Simulation summary

Within HSE06+D3, trigonal HfMo3Se8 [P3m1] is found to have a crystal density of 7.69 g/cc and an E_compound − E_competing phases of 162 meV/atom.
Within r2SCAN meta-GGA, monoclinic ordered Ga0.5Al1.5O3 [Cm] is found to have an average volume per atom of 9.6 A^3/atom.
Within r2SCAN meta-GGA, PaPd6Sn [Fm-3m] is found to have a formation energy from the elements of -0.62 eV atom⁻¹.
trigonal Mn2TiN3 [P-3m1] was studied in r2SCAN meta-GGA, where its largest atomic magnetic moment equals 3.47 μB, its magnetisation μ_0M equals 0.00 T, its magnitude of the spin polarization at the Fermi level equals 0.00 % and its E(lowest non-FM order) − E(FM) equals -33 meV per magnetic atom.
Within r2SCAN meta-GGA, monoclinic Hf7SnO15 [P2_1] is found to have a formation energy from the elements of -3.55 eV atom⁻¹.
the orthorhombic nickel diphosphide (1 0 1) surface [Pnnm] (spin polarization neglected) was studied in r2SCAN meta-GGA, where its vacuum work function equals 5.28 eV.
Within HSE06 hybrid DFT, rhombohedral CsNdTe2 [R-3m] (remark: 4f levels left out) is found to have a calculated band gap of 1.88 eV.
Within r2SCAN meta-GGA, tetragonal disodium trisilicate [P-42_1m] is found to have a formation energy from the elements of -2.78 eV atom⁻¹.
Within r2SCAN meta-GGA, triclinic Ca3As2S6 [P-1] is found to have an interband spacing to the next-higher band at the electron band edge of 0.53 eV, a smallest energy separation to the next band among states near the valence band maximum of 0.68 eV, a minimum eigenvalue of the hole effective-mass tensor of 0.63 m₀, a maximum eigenvalue of the hole effective-mass tensor of 1.53 m₀, a depth of the highest opposite-spin valence state below the valence band maximum of 0.00 eV and a separation ΔE between the top valence band and the next lower band at the hole band edge of 0.79 eV.
Within r2SCAN+rVV10, the monoclinic CuAl3PN5 (1 0 -2) surface [P2_1] is found to have a specific surface energy of 2.14 J m-2.
Within r2SCAN meta-GGA, orthorhombic Na2CuP [Cmcm] is found to have a shear modulus G of 23 GPa and a Young's modulus of elasticity of 58 GPa.
tetragonal diarsenic pentoxide was studied in r2SCAN meta-GGA, where its ε_elec from r2SCAN equals 3.37.
Within r2SCAN+U+rVV10, Mn3H4As2O8 [P-3] is found to have a crystal density of 3.63 g/cc and an E_compound − E_competing phases of -2 meV/atom.
Within r2SCAN+D4, triclinic NbSb2O5Cl [P-1] is found to have an average volume per atom of 15.8 A^3/atom.
Within r2SCAN+rVV10, Tl2ReTc3O16 [P-1] is found to have a B_0 of 19 GPa.
hexagonal La5Si3O13 [P6_3/m] was studied in r2SCAN meta-GGA, where its B_0 equals 126 GPa.
V17Si40 [C222] was studied in r2SCAN meta-GGA (remark: the magnetic order is undecided), where its total magnetic moment per atom equals 0.03 μB/atom.
Within r2SCAN meta-GGA, the C15b YMgNi4 (1 1 1) surface (remark: on the second side of (111), nearest to Ni) is found to have a ΔE‡_diss(NH3*, r²SCAN) of 0.27 eV, an E_TS for NH3 dissociation in r2SCAN of -0.68 eV and a r2SCAN energy of NH3 fragments coadsorbed on neighboring sites of -2.03 eV.
Within r2SCAN+rVV10, WFeGe [F-43m] is found to have a B_0 of 240 GPa.
tetragonal K2CdGeSe4 [I-42m] was studied in r2SCAN+rVV10, where its formation energy from the elements equals -0.96 eV atom⁻¹.
Within HSE06 hybrid DFT, monoclinic Li2LaGeN3 [C2/m] is found to have an average volume per atom of 14.8 A^3/atom.
orthorhombic TlAuSe2 [Cmcm] was studied in r2SCAN meta-GGA, where its average volume per atom equals 33.0 A^3/atom.
tetragonal lutetium disilicate [P4_32_12] was studied in r2SCAN meta-GGA, where its calculated band gap equals 5.88 eV. When Lu2Si2O7 (C2/m) is measured, the optical gap is 7.15 eV (10 K, exciton peak in synchrotron VUV luminescence excitation).
Within r2SCAN+rVV10, triclinic Tl8Al4Si2Te3Se11 [P1] is found to have a crystal density of 6.13 g/cc, an E_compound − E_competing phases of 32 meV/atom and a cohesive energy of the solid of 3.52 eV atom⁻¹.
Within r2SCAN meta-GGA, orthorhombic Tl3TaO4 [Imm2] is found to have a calculated band gap of 2.84 eV.
Within HSE06 hybrid DFT, tetragonal ordered Cs0.5K0.5Si [I4_1/acd] is found to have a calculated band gap of 1.62 eV.
Within r2SCAN meta-GGA, PtGaGe [F-43m] is found to have a shear modulus G of 22 GPa and a Young's modulus of elasticity of 61 GPa.
Within G0W0@r2SCAN (with r2SCAN's spin-orbit coupling added), cubic bismuth trioxide [Fd-3m] is found to have a calculated minimum direct band gap (G0W0+SOC) of 3.96 eV and a calculated offset of the smallest direct gap above the band gap in G0W0 with SOC of 0.07 eV.
Within r2SCAN meta-GGA, SrCuIn [Pnma] is found to have a formation energy from the elements of -0.31 eV atom⁻¹.
monoclinic Y11Ga20CrO48 [C2] was studied in a learned potential, harmonic, on a structure that the potential relaxed and DFT didn't, where its lowest zone-center optical phonon frequency (MLIP, imaginary shown as negative) equals 16 cm-1, its highest zone-centre mode wavenumber from an ML force field neglecting LO/TO splitting equals 815 cm-1, its minimum phonon frequency over cell-doubling q-points with a machine-learned interatomic potential (negative values denote imaginary frequencies) equals 25 cm-1, its largest imaginary phonon frequency from a machine-learning potential (given as negative, 0 if none) equals 0 cm-1, its highest phonon frequency from a machine-learned interatomic potential equals 819 cm-1 and its average phonon frequency from a machine-learning interatomic potential equals 378 cm-1.
the monoclinic LiNi5O6 (1 3 1) surface [C2/m] (slab: large) was studied in RPBE, where its RPBE E_ad(OH) equals 0.88 eV, its RPBE E_ad(OOH) equals 3.83 eV and its OH adsorption energy minus OOH adsorption energy using the RPBE functional equals -2.95 eV.
triclinic W8Sb16O47S [P1] was studied in r2SCANh, where its average volume per atom equals 14.5 A^3/atom.